Simulation summary

When a neutral gallium antisite on the indium site (site 4 of 5) in trigonal GaIn$_{5}$Se$_{6}$ (P3m1, No. 156) (36-atom cell) is calculated with HSE06+D3(BJ), the computed widest gap in the density of states around E$_{F}$ is 1.086 eV and the computed highest occupied to lowest unoccupied eigenvalue gap is 1.086 eV.

We ran DFT-HSE06 on a neutral phosphorus vacancy (site 4 of 4) in monoclinic AlIn$_{6}$P$_{7}$ (Cm, No. 8) (28-atom cell) (remark: doubtful: the moment doesn't fit the electron count, so bands are partly filled on this k-mesh) and found that its computed widest gap in the density of states around E$_{F}$ is 0.683 eV, its computed highest occupied to lowest unoccupied eigenvalue gap is 0.000 eV, its net spin magnetisation per cell is 0.750 μ_B and its maximum local spin moment is 0.067 μ_B.

We ran r2SCAN+D3(BJ)-ATM on triclinic As$_{3}$Ga$_{7}$N$_{2}$P$_{2}$ (P1, No. 1) and found that its computed widest gap in the density of states around E$_{F}$ is 0.734 eV and its computed highest occupied to lowest unoccupied eigenvalue gap is 0.734 eV.

When orthorhombic Al$_{3}$AsPSb (C222$_{1}$, No. 20) is calculated with DFT-HSE06, the computed widest gap in the density of states around E$_{F}$ is 1.839 eV and the computed highest occupied to lowest unoccupied eigenvalue gap is 1.839 eV.

We ran DFT-HSE06 on a neutral potassium self-interstitial in tetragonal BrK$_{5}$O$_{2}$Pd (P4/mmm, No. 123) (36-atom cell) and found that its computed widest gap in the density of states around E$_{F}$ is 0.961 eV, its computed highest occupied to lowest unoccupied eigenvalue gap is 0.345 eV, its net spin magnetisation per cell is 1 μ_B and its maximum local spin moment is 0.017 μ_B.

When orthorhombic Se$_{2}$TeZn$_{3}$ (C222, No. 21) is calculated with DFT-PBEsol, the computed widest gap in the density of states around E$_{F}$ is 1.014 eV and the computed highest occupied to lowest unoccupied eigenvalue gap is 1.014 eV.

When TaCoSi (F-43m) is calculated with r2SCAN+SOC, the computed widest gap in the density of states around E$_{F}$ is 1.299 eV and the computed highest occupied to lowest unoccupied eigenvalue gap is 1.299 eV.

As measured, undoped YNbO4 (monoclinic fergusonite, C2/c) has a band gap of 4.55 eV (powder, UV-vis diffuse reflectance). We ran DFT-PBEsol on indium substituting for yttrium in T-yttrium niobate (1 in 8) and found that its computed widest gap in the density of states around E$_{F}$ is 3.373 eV and its computed highest occupied to lowest unoccupied eigenvalue gap is 3.373 eV.